First-principles data

compound	space group	case	functional	remark	result	lab value
orthorhombic TiIrSi2	#26	(010) surface plane, film thickness 14.0 Å	r2SCAN	-	density of states N(E) averaged over approximately E_F ± 0.2 eV 0.568 states/eV per atom	-
β-magnesium chloride	-	ultrathin sheet, layer count 2	LDA	-	calculated band-gap energy 5.4 eV	bulk MgCl2 (R-3m): band gap 9.2 eV
trigonal GaAl2Sb3	#156	-	LDA	-	calculated direct band gap 0.294 eV	-
LiLaSb2	P4/nmm	(100) surface, 8.7 Å film	PBEsol	doubtful	density of states N(E) averaged over approximately E_F ± 0.2 eV 0.387 states/eV per atom	-
fcc silver	-	-	PET-OMAD-S (machine-learned potential)	-	polycrystalline longitudinal elastic wave velocity v_l 3.930 km/s; polycrystalline transverse sound velocity 1.940 km/s; Debye temperature Θ_D from the average sound velocity 254.2 K	longitudinal speed of sound 3704 m/s (293 K), transverse speed of sound 1.61 km/s (polycrystal, 295 K), Debye temperature 225 K (fcc, bulk value)
monoclinic PtMo3Te2Se6	#6	-	vdW-DF	doubtful: it includes the strain energy of another functional's geometry	mixing enthalpy with respect to Pmm2 PtMo3Te8 and Pmm2 PtMo3Se8 -12.27 meV per atom	-
tetragonal silver indium telluride	#122	(110) surface plane, film thickness 4.6 Å	PBE	-	average nearest-neighbor distance 2.743 Å; z_max − z_min of the slab's atomic positions 3.278 Å; minimum interatomic distance 2.721 Å	-
fcc palladium	-	(111) surface plane, film thickness 6.7 Å	LDA	-	calculated band-gap energy 0.0 eV	bulk Pd (Fm-3m): band gap 0 eV (a metal, no gap)
monoclinic Pb2SnSe2Te	#12	point defect Ga_Sn, sublattice concentration 1/5	r2SCAN	-	a-axis length 7.677 Å; lattice constant b 13.14 Å; length of lattice vector c 4.532 Å; average distance from the impurity site to the 6 nearest atoms 3.084 Å; volume change per atom 0.742 %	-
ZrCoH3	Cmcm	(100) surface, 3.5 Å film	LDA	-	calculated band-gap energy 0.0 eV	-
Ta5As4	I4/m	neutral Ta vacancy (13-fold site), 27-atom cell	PBE	-	density of states N(E) averaged over approximately E_F ± 0.4 eV 0.459 states/eV per atom	-
monoclinic TiPtSe2Te2	#8	ultrathin sheet, 1 monolayer	r²SCAN+D3(BJ)	doubtful	E_vac − E_CBM 4.6 eV	-
rhombohedral SnGeSi3	#160	-	revPBE	-	density of states N(E) averaged over approximately E_F ± 0.4 eV 0.054 states/eV per atom	-
monoclinic Mg3Zn5S8	#6	neutral point defect v_Mg (site 3 of 3), 32-atom supercell, elemental reference states	PET-OMat-S (machine-learned potential)	-	E_form 5.3 eV	-
rhombohedral bismuth	-	(10-11) surface plane, film thickness 15.1 Å	PBE	-	work function Φ 4.2 eV	Bi (R-3m): work function 4.23 eV (photoelectric)
In8Te2Se3S3	P3m1	-	PET-OMat-S+D3(BJ) (machine-learned potential)	-	B_0 27 GPa	-